Simulation summary

Q: What does PBE give for WTiO4 in Cmmm, no. 65 (uniaxial strain ∥ [010]: +1%)?
A: The unit cell dimension a is 6.689 Å, the unit-cell edge length b is 6.994 Å, the lattice constant c is 2.863 Å, the mass density is 7.331 g/cm^3, the nearest-neighbor distance averaged over all atoms is 1.997 Å and the shortest O nearest-neighbour distance is 1.973 Å.

Task: estimate the MACE-MPA-0 (machine-learned potential) result for ordered SnS0.5Se0.5 in R-3m, no. 166.
Answer: volume 26 Å^3/atom

Q: What does LDA give for C in R-3m, no. 166?
A: The volume is 9 Å^3/atom.
Measurements on C (Fd-3m) find a volume of 5.67 Å³/atom (diffraction).

Q: What does WC give for CsCl-type ZrRu?
A: The volume is 17 Å^3/atom.
In experiments on ZrRu (Pm-3m), the volume is 17.16 Å³/atom (diffraction).

Q: What does PBE give for ScInGa2O6 in R3, no. 146 ((0001) in-plane biaxial strain of -1.5%)?
A: The volume is 11 Å^3/atom.

Task: estimate the HSE06@PBE result for ordered Cd0.5Hg0.5S in R3m, no. 160 ((0001) in-plane biaxial strain of -1.2%).
Answer: calculated bandgap energy 1.0 eV

Task: estimate the r²SCAN result for CuAuTe in Cmcm, no. 63.
Answer: DOS within ~0.2 eV of E_F 0.221 states/eV per atom

Q: What does r²SCAN give for TaVN2 in P-6m2, no. 187 ((0001) in-plane biaxial strain of -2%)?
A: The DOS within ~0.2 eV of E_F is 0.052 states/eV per atom, the energy relative to the unstrained structure is 20.23 meV atom⁻¹ and the average in-plane normal stress (+ tensile, − compressive) is -17.03 GPa.